Mg2PI [R-3m] was studied in r2SCAN+rVV10, where its mean atomic volume equals 23.4 A^3/atom.

Within r2SCAN, Tb2Ti2O5S2 [I4/mmm] is found to have a mean atomic volume of 14.9 A^3/atom. In experiments on Tb2Ti2O5S2 (I4/mmm), the volume is 14.89 Å³/atom (diffraction).

Within r2SCAN, CoBeP [F-43m] is found to have a mean atomic volume of 11.1 A^3/atom.

Within r2SCAN, Yb2SiO4 [Fddd] is found to have a mean atomic volume of 13.3 A^3/atom.

Within r2SCAN+rVV10, Ag2CdSnS4 [Pc] is found to have a mean atomic volume of 24.2 A^3/atom.

Within PBE, BaTi6S8 [R-3] is found to have a mean atomic volume of 20.6 A^3/atom.

Within HSE06, Na2AuSb [Cmcm] is found to have a mean atomic volume of 26.1 A^3/atom. In the lab, it shows a volume of 25.62 Å³/atom (diffraction).

LaPt2SnSi [P4/nmm] was studied in r2SCAN, where its mean atomic volume equals 20.3 A^3/atom.

Within r2SCAN, CsTcH8 [Cc] is found to have a mean atomic volume of 11.4 A^3/atom.

Within r2SCAN, TaV2B2 [P4/mbm] is found to have a mean atomic volume of 10.7 A^3/atom.

NaOH·2H2O [I4mm] was studied in r2SCAN+rVV10, where its mean atomic volume equals 7.7 A^3/atom.

AuGaI4 [I-4] was studied in HSE06, where its mean atomic volume equals 42.2 A^3/atom.

Within r2SCAN+rVV10, ordered K0.5Li0.5I [I-42d] is found to have a mean atomic volume of 36.7 A^3/atom.

Within PBE, ReO3 [P-31c] is found to have a mean atomic volume of 12.1 A^3/atom. As measured, ReO3 (Pm-3m) has a volume of 13.02 Å³/atom (diffraction).

RbV2O5 [Cc] was studied in r2SCAN, where its mean atomic volume equals 16.6 A^3/atom.

LiCa4Ge2Si [I4/mcm] was studied in r2SCAN, where its mean atomic volume equals 25.9 A^3/atom.

Within HSE06, KCu3S2 [P63/mmc] is found to have a mean atomic volume of 26.7 A^3/atom. In the lab, KCu3S2 (C2/m) shows a volume of 18.23 Å³/atom (diffraction).

LiWF4 [Cmmm] was studied in r2SCAN+U, where its mean atomic volume equals 12.1 A^3/atom.

Tl2CdHfO4 [P2/m] was studied in HSE06+D3, where its mean atomic volume equals 15.5 A^3/atom.

Within r2SCAN, Na2BaVSe4 [P-421c] is found to have a mean atomic volume of 26.6 A^3/atom.

Rb2MgSiO4 [Pc] was studied in PBE, where its mean atomic volume equals 16.6 A^3/atom.

Within r2SCAN, Fe2NiPd [Pmmm] is found to have a mean atomic volume of 12.5 A^3/atom.

Within r2SCAN, TiSi3O8 [P3221] is found to have a mean atomic volume of 13.9 A^3/atom.

LiSbF4 (lithium tetrafluoroantimonate) [I41/a] was studied in r2SCAN+rVV10, where its mean atomic volume equals 12.2 A^3/atom.

Within r2SCAN, Rh3Te8 [R-3] is found to have a mean atomic volume of 25.0 A^3/atom.

Within r2SCAN, ThMn2B2 [Fddd] is found to have a mean atomic volume of 14.1 A^3/atom.

K2Pd3Pb4 [R-3m] was studied in r2SCAN, where its mean atomic volume equals 27.1 A^3/atom.

Within r2SCAN+rVV10, H2TeO4 [P21/c] is found to have a mean atomic volume of 9.3 A^3/atom.

Pb2LaF7 [R-3m] was studied in r2SCAN+rVV10, where its mean atomic volume equals 15.7 A^3/atom.

Within PBE, DyPt2ZnSi [P4/nmm] is found to have a mean atomic volume of 17.9 A^3/atom.

K2Sr5O6 [R-3m] was studied in r2SCAN+rVV10, where its mean atomic volume equals 18.6 A^3/atom.

Within r2SCAN+rVV10, CsLaF4 [P4mm] is found to have a mean atomic volume of 18.1 A^3/atom.